Calculated properties

With LDA, we obtain for Sc$_2$S$_2$Se (space group P$\bar{3}$m1) (remark: doubtful) a CBM effective mass of 1.30 m_e.

Calculations on Hg2PI (space group P3m1) with PBE+D3(BJ) yield a volume per atom of 32 A^3/atom.

Calculations on Ga7AlN2P6 (space group R3m) with MACE-MPA-0 (machine-learned potential) yield a bulk modulus B of 89 GPa.

Calculations on cuprite Cu$_2$O with PBEsol yield a harmonic average of the effective mass of holes over crystal directions of 0.317 m_e, a Voigt–Reuss–Hill shear modulus of 4.76 GPa, a polycrystalline Young's modulus (Hill) of 14.12 GPa, an elastic stiffness constant C$_{11}$ of 144.2 GPa and an elastic stiffness constant C$_{12}$ of 127.7 GPa. When it is measured, the hole mass is 0.58 m_e (cuprite), the shear modulus is 10.3 GPa (Cu2O type, 293 K, Hill average from single-crystal elastic constants, ultrasonic pulse), the Young's modulus is 30.12 GPa, the C11 is 121 GPa (cuprite, simple cubic, quoted earlier experiment) and the C12 is 108.6 GPa (cuprite, 293 K).